{"formula": "cadmium germanium phosphide chalcopyrite", "xc": "HSEsol", "heat of formation [eV per atom]": -0.15, "expt.": "formation enthalpy -97.2 kJ/mol"}
{"formula": "chalcopyrite cadmium silicon phosphide", "xc": "revPBE+D3", "theoretical energy band gap [eV]": 1.30, "expt.": "band gap 2.2 eV"}
{"formula": "NaB15", "sg": "Imma", "xc": "revPBE+D3", "volume per atom [Å³ per atom]": 7.7, "expt.": "volume 7.92 Å³/atom (diffraction)"}
{"formula": "β-gallium(II) sulfide", "xc": "r²SCAN+rVV10", "polycrystalline shear modulus G [GPa]": 22.8, "orientation-averaged Young's modulus [GPa]": 56.5, "orientation-averaged Poisson's ratio": 0.241, "c11 [GPa]": 124, "c12 [GPa]": 32.8, "c13 [GPa]": 10.2, "expt.": "C11 157 GPa (β, single crystal, Brillouin scattering), C12 33.2 GPa (β, single crystal, Brillouin scattering), C13 15 GPa (β, single crystal, Brillouin scattering)"}
{"formula": "rutile FeF2", "sg": "P42/mnm", "xc": "HSE06+D3", "remark": "D3 may have made this false", "lattice constant a [Å]": 4.683, "unit cell dimension c [Å]": 3.300, "expt.": "a = 4.697, c = 3.309 Å (rutile)"}
{"formula": "cubic nickel chromite", "sg": "#227", "xc": "rev-vdW-DF2", "magnetization M [μB/atom]": 0.14, "expt.": "saturation moment per atom 0.043 μB (spinel)"}
{"formula": "CdCl2-type cobalt chloride", "case": "on the r2SCAN+rVV10 structure", "xc": "HSE", "remark": "on the structure from r²SCAN+rVV10", "high-frequency relative permittivity": 3.44}
{"formula": "perovskite potassium magnesium fluoride", "sg": "#221", "xc": "LAK", "heat of formation [eV per atom]": -3.69}
{"formula": "monoclinic lithium trivanadate", "sg": "#11", "xc": "LAK", "volume per atom [Å³ per atom]": 11.3, "expt.": "volume 11.48 Å³/atom (diffraction)"}
{"formula": "orthorhombic Al2NiY", "sg": "#63", "xc": "r²SCAN", "volume per atom [Å³ per atom]": 17.7}
{"formula": "orthorhombic Bi2I4O13", "sg": "#19", "case": "on the r2SCAN structure", "xc": "HSE06 with spin-orbit coupling", "theoretical energy band gap [eV]": 4.00}
{"formula": "diamond (carbon)", "xc": "HSE06+D3", "total (electronic + ionic) dielectric constant": 5.6, "expt.": "static permittivity 5.7 (diamond, dc)"}
{"formula": "cubic ytterbium phosphide", "sg": "#225", "xc": "r²SCAN+D4", "bulk modulus [GPa]": 78, "expt.": "bulk modulus 104 GPa (295 K, synchrotron powder X-ray diffraction under pressure)"}
{"formula": "CuAlTe2", "sg": "I-42d", "xc": "HSE06+D3", "heat of formation [eV per atom]": -0.41}
{"formula": "tetragonal silver gallium telluride", "sg": "#122", "xc": "MS2", "remark": "without LO-TO splitting", "highest-frequency Γ mode without LO–TO splitting [cm⁻¹]": 203}
{"formula": "rock salt sodium fluoride", "xc": "optB86b-vdW", "heat of formation [eV per atom]": -2.85, "expt.": "formation enthalpy -136 kcal/mol (NaCl type, 298 K)"}
{"formula": "chalcopyrite ZnSnP2", "sg": "I-42d", "xc": "vdW-DF2", "heat of formation [eV per atom]": -0.23, "expt.": "formation enthalpy -86.6 kJ/mol"}
{"formula": "rhombohedral cobalt carbonate", "sg": "#167", "xc": "r²SCANh", "polycrystalline shear modulus G [GPa]": 63.1, "orientation-averaged Young's modulus [GPa]": 164, "orientation-averaged Poisson's ratio": 0.302, "c11 [GPa]": 274, "c12 [GPa]": 118, "c13 [GPa]": 86.2}
{"formula": "orthorhombic dysprosium(III) sulfide", "sg": "#62", "xc": "BLYP", "remark": "4f levels left out", "theoretical minimum direct energy gap [eV]": 0.91, "expt.": "band gap 1.77 eV (orthorhombic)"}
{"formula": "beta-cesium sulfate", "xc": "r²SCAN", "theoretical energy band gap [eV]": 6.01}
{"formula": "ZrSiS", "sg": "P4/nmm", "xc": "HSE06+D3", "c33 [GPa]": 278, "c44 [GPa]": 104, "c66 [GPa]": 157}
{"formula": "delafossite cuprous chromite", "xc": "RPBE", "remark": "in its own antiferromagnetic order", "magnetization M [μB/atom]": 0.00}
{"formula": "beta-manganese sulfide", "xc": "AM05", "remark": "in its own antiferromagnetic order", "magnetization M [μB/atom]": 0.00}
{"formula": "antifluorite magnesium stannide", "sg": "#225", "xc": "r²SCAN+rVV10", "bulk modulus [GPa]": 47, "expt.": "bulk modulus 41.3 GPa (Voigt average from measured stiffnesses)"}
{"formula": "orthorhombic antimony selenide", "sg": "#62", "xc": "HSEsol", "lattice constant a [Å]": 11.945, "cell parameter along the b axis [Å]": 3.947, "unit cell dimension c [Å]": 11.514, "expt.": "a = 11.788, b = 3.979, c = 11.635 Å (300 K, powder XRD, on the paper's own axes)"}
{"formula": "hexagonal potassium tetrasilicate", "sg": "#176", "xc": "RPBE", "lattice constant a [Å]": 6.806, "unit cell dimension c [Å]": 9.699, "expt.": "a = 6.612, c = 9.51 Å (diffraction)"}
{"formula": "monoclinic InSb2S4Cl", "sg": "#12", "xc": "GGA-PBE", "volume per atom [Å³ per atom]": 26.0, "expt.": "volume 24.32 Å³/atom (293 K, diffraction)"}
{"formula": "orthorhombic barium nickel fluoride", "sg": "#36", "xc": "LDA", "heat of formation [eV per atom]": -2.97}
{"formula": "Bi12GeO20", "sg": "I23", "xc": "MS2", "polycrystalline shear modulus G [GPa]": 33.8, "orientation-averaged Young's modulus [GPa]": 85.7, "orientation-averaged Poisson's ratio": 0.267, "c11 [GPa]": 125, "c12 [GPa]": 29.1, "c13 [GPa]": 29.1, "expt.": "shear modulus 32 GPa, Young's modulus 82 GPa, Poisson's ratio 0.28, C11 128 GPa (single crystal, 300 K), C12 30.5 GPa (single crystal, 300 K)"}
{"formula": "α-gallium nitride", "xc": "vdW-DF2", "polycrystalline shear modulus G [GPa]": 99.8, "orientation-averaged Young's modulus [GPa]": 243, "orientation-averaged Poisson's ratio": 0.219, "c11 [GPa]": 291, "c12 [GPa]": 87.4, "c13 [GPa]": 55.9, "expt.": "shear modulus 123 GPa (isotropic average of measured elastic constants), Young's modulus 294 GPa, Poisson's ratio 0.23 (wurtzite), C11 390 GPa (single crystal, 300 K), C12 145 GPa (wurtzite, single crystal, bulk), C13 106 GPa (single crystal, 300 K)"}
{"formula": "β-gallium(III) selenide", "sg": "#9", "xc": "PBE0", "lattice constant a [Å]": 6.738, "cell parameter along the b axis [Å]": 11.872, "unit cell dimension c [Å]": 6.692, "angle between the a and c axes [°]": 108.47, "expt.": "a = 6.661, b = 11.652, c = 6.649 Å (X-ray powder diffraction, on the paper's own axes)"}
{"formula": "ilmenite-type cobalt titanate", "xc": "PBE+U", "volume per atom [Å³ per atom]": 10.6, "expt.": "volume 10.31 Å³/atom (diffraction)"}